| crystal | space group | system | functional | result | measured |
|---|---|---|---|---|---|
| KLaTi2O6 | P4/mmm, no. 123 | Cl-on-O substitution (ClO) (site 3 of 3), 8.33% Cl doping | PBEsol | lattice constant a 3.912 Å; lattice constant c 8.158 Å; mean distance from the doped site to its 2 nearest neighbours 2.364 Å; change in volume per atom 5.647 % | - |
| In2GaAlO6 | P-6m2, no. 187 | Zn-on-Al substitution (ZnAl), substituted fraction x = 1/4 | LDA | lattice constant a 3.276 Å; lattice constant c 11.86 Å; mean distance from the doped site to its 5 nearest neighbours 1.977 Å; change in volume per atom 1.010 % | - |
| ordered Sb2Se1.5Te1.5 | P-1, no. 2 | I-on-Te substitution (ITe) (3-fold site), substituted fraction x = 1/9 | PBEsol | lattice constant a 4.169 Å; lattice constant b 7.262 Å; lattice constant c 10.04 Å; mean distance from the doped site to its 3 nearest neighbours 3.170 Å; change in volume per atom 2.172 % | - |
| HfZrTi2Si4 | Pm, no. 6 | In-on-Si substitution (InSi) (site 3 of 4), 25% In doping | PBE | lattice constant a 5.303 Å; lattice constant b 3.773 Å; lattice constant c 7.053 Å; mean distance from the doped site to its 9 nearest neighbours 2.824 Å; change in volume per atom 8.887 % | - |
| boehmite (HAlO2) | Cmc21, no. 36 | (010) biaxial strain, ε∥ = +0.8% | PBE+D3(BJ) | lattice constant a 2.898 Å; lattice constant b 11.92 Å; lattice constant c 3.750 Å | HAlO2 (Cmc21): a = 2.876, b = 12.24, c = 3.709 Å (diffraction, on the paper's own axes) |
| WSeTe | P3m1, no. 156 | Bi-on-Te substitution (BiTe) (site 4 of 4), 25% Bi doping | PBE+D3(BJ) | lattice constant a 3.353 Å; lattice constant c 27.02 Å; mean distance from the doped site to its 3 nearest neighbours 2.953 Å; change in volume per atom 0.280 % | - |
| CrZrN2 | P4/mmm, no. 123 | - | PBEsol | lattice constant a 3.111 Å; lattice constant c 4.354 Å; density 6.748 g/cm³; mean distance to the nearest neighbour 2.177 Å; shortest distance between two atoms 2.177 Å | - |
| tetragonal BaNi2P4 | - | - | PBEsol | lattice constant a 6.508 Å; lattice constant c 5.704 Å | - |